formula  space group  theory  remark  bulk modulus K [GPa]  expt.
SnGeTe2  P4/mmm, tetragonal  PET-MAD-S 1.6 (machine-learned potential)  -  41  -
Mg2Hf2ZrTiO10  Cm, monoclinic  MACE-MPA-0 (machine-learned potential)  -  133  -
NaLiTaNbO6  R3, rhombohedral  MACE-MPA-0 (machine-learned potential)  -  98  -
B4PN3  P-43m, cubic  MACE-MPA-0+D3(BJ) (machine-learned potential)  -  219  -
Li8SiGeO8  Amm2, orthorhombic  SevenNet-0+D3(BJ) (machine-learned potential)  -  89  -
InScTe3  Cm, monoclinic  SevenNet-l3i5+D3(BJ) (machine-learned potential)  -  34  -
Ga4Al2P3Sb2As  Cm, monoclinic  MACE-MPA-0 (machine-learned potential)  -  70  -
AsI3  R-3  LDA  -  28  -
Ta5NbSb2  P-4m2, tetragonal  MACE-MPA-0 (machine-learned potential)  -  252  -
fcc gold  -  PBE  -  140  bulk modulus = 167 GPa
Hf2NbCN2  Pmm2, orthorhombic  PET-OMat-S (machine-learned potential)  -  252  -
Al6As2PSb3  Cm, monoclinic  PET-OMat-S (machine-learned potential)  -  57  -
Ge2N2O  Cmc21  MACE-MPA-0 (machine-learned potential)  -  81  -
PtCu5  C2/m, monoclinic  MEAM (force field)  -  155  -
SiGeC2O8  P1, triclinic  MACE-MPA-0 (machine-learned potential)  -  58  -
zincblende gallium phosphide  -  SevenNet-0 (machine-learned potential)  -  71  bulk modulus = 88.7 GPa
Al5GaAs4Sb2  Cm, monoclinic  PET-OMat-S (machine-learned potential)  -  59  -
InGaAl2S6  Cm  PET-OMAD-S (machine-learned potential)  -  66  -
BiSbSTe2  R3m, rhombohedral  MACE-MPA-0+D3(BJ) (machine-learned potential)  -  44  -
ScInO3  R-3, rhombohedral  r2SCAN+rVV10  -  187  -
CdMg2HgSTe3  Pmm2, orthorhombic  PBE  -  37  -
MgCd3S2Se2  Cm  PET-MAD-S 1.6 (machine-learned potential)  -  54  -
ZrTa2Nb3N6  Amm2, orthorhombic  PET-OMat-S (machine-learned potential)  -  314  -
L12 Ag3Au  Pm-3m  PBE  -  102  -
RhPtPb4  I422, tetragonal  PET-OMat-S (machine-learned potential)  -  75  -
MoCrAl  I4mm, tetragonal  PBE  doubtful  184  -
LaYP2O8  I-4m2, tetragonal  PBEsol  -  133  -
ZnO  F-43m  r2SCAN  -  150  ZnO (hexagonal, P63mc): bulk modulus = 143 GPa (293 K, polycrystal average from single-crystal data)
PtNiGeSi  P4mm, tetragonal  PET-OMat-S (machine-learned potential)  -  149  -
InGa3Sb4  P-43m, cubic  PBE  -  42  -
WTiIr2O8  Immm, orthorhombic  PBEsol  -  275  -
Ga2Sc3InN6  Cm  PET-OMAD-S (machine-learned potential)  -  193  -